formula & symmetry & case & method & calculated band gap [eV] & experimental value \\
\hline
tetragonal Bi₂Th & No. 129 & under an applied pressure of 4 GPa & r2SCAN+SOC & 0.00 & - \\
tetragonal Al₃Ag₂Ni & No. 123 & - & revTPSS & 0.00 & - \\
rhombohedral Sn₂Si₃CGe₄ & No. 160 & - & rev-vdW-DF2 & 0.00 & - \\
monoclinic SnGeSi₄O₁₂ & No. 5 & - & GGA-PBE & 3.78 & - \\
ScBN2 & P3m1 & - & PBE0 & 3.89 & - \\
TiC3O8 & C2/m & - & GGA-PBEsol & 0.16 & - \\
monoclinic Sn₆In₂CuAu & No. 5 & - & r²SCAN & 0.00 & - \\
monoclinic SnSiO₄ & No. 3 & +2% strain along the [010] axis, no transverse cell relaxation & HSE06@PBE & 4.05 & - \\
orthorhombic zinc gallium selenide & No. 40 & ε_biax = +0.5% in the (001) plane & HSE06@PBE & 1.71 & unstrained ZnGa2Se4 (defective stannite, I-42m): band gap = 2.44 eV (single crystal, 0 K, temperature-dependent optical absorption) \\
Cu2O & Pn-3m & - & HSE03 & 1.84 & band gap = 2.1 eV (298 K) \\
β-Cu2HgI4 & I-42m & -1.2% uniaxial strain along [110] & HSE & 1.65 & Cu2HgI4 (I-42m): band gap = 1.96 eV (film, optical measurement) \\
Zr3Si3N8 & R3 & -1.5% biaxial strain in the (0001) plane & GGA-PBEsol & 2.48 & - \\